First-principles data

monoclinic In₂Se [C2/m] | r2SCAN+rVV10 | atomic volume: 26.8 Å3/atom
tetragonal La₂Pd₄Pt₂Si [I4/mmm] | r2SCAN | atomic volume: 18.9 Å3/atom
monoclinic AgGaSe₃Zn [Cm] | r2SCAN+rVV10 | atomic volume: 23.8 Å3/atom
tetragonal Al₅Co [I4/mcm] | r2SCAN | atomic volume: 15.3 Å3/atom
monoclinic Au₄In₂Si [P2₁/m] | r2SCAN | atomic volume: 20.7 Å3/atom
orthorhombic ClIRa [Pnma] | r2SCAN+rVV10 | atomic volume: 36.7 Å3/atom
BaMgPtZn2 [Imm2] | r2SCAN | atomic volume: 22.5 Å3/atom
Mg7Sb [Fm-3m] | r2SCAN | atomic volume: 22.6 Å3/atom
BaMgRhGa2 [P4/mmm] | r2SCAN | atomic volume: 23.5 Å3/atom
cubic FeIr₂Mg [Fm3̄m] | r2SCAN | atomic volume: 13.9 Å3/atom
orthorhombic Bi₃Ca₆O [Cmc2₁] | r2SCAN+rVV10 | atomic volume: 33.0 Å3/atom
triclinic Ag₃I₆MnO₁₈ [P1̄] | r2SCAN | atomic volume: 14.9 Å3/atom; vs expt.: volume = 14.88 Å³/atom (293 K, diffraction)
orthorhombic AsMnV [Pnma] | r2SCAN | atomic volume: 14.7 Å3/atom; vs expt.: AsMnV (P4/nmm): volume = 14.97 Å³/atom (diffraction)
BaAgW2O8 [P-1] | r2SCAN | atomic volume: 15.3 Å3/atom
orthorhombic MnNi₂ [Pnma] | r2SCAN | atomic volume: 11.6 Å3/atom
La2Pd4AuSi3 [P-4m2] | r2SCAN | atomic volume: 19.1 Å3/atom
C11H9BrCl2O2 [P-1] | r2SCAN+rVV10 | atomic volume: 11.4 Å3/atom
monoclinic KPd₂Sb₂ [C2/m] | r2SCAN+rVV10 | atomic volume: 24.4 Å3/atom
monoclinic Cl₇Fe₂K₂ [C2/m] | r2SCAN+U+rVV10 | atomic volume: 31.4 Å3/atom
Rb4LiCe3S8 [R-3m] | r2SCAN+rVV10 | atomic volume: 27.9 Å3/atom
monoclinic GeN₂OSi [Cm] | r2SCAN | atomic volume: 12.7 Å3/atom
tetragonal Br₅Fr₂Sc [P4/mmm] | r2SCAN+rVV10 | atomic volume: 40.2 Å3/atom
monoclinic Ba₂F₁₀V₃ [C2/m] | r2SCAN+U | atomic volume: 14.2 Å3/atom
monoclinic Al₂La₃Sn₄ [C2/m] | r2SCAN | atomic volume: 28.4 Å3/atom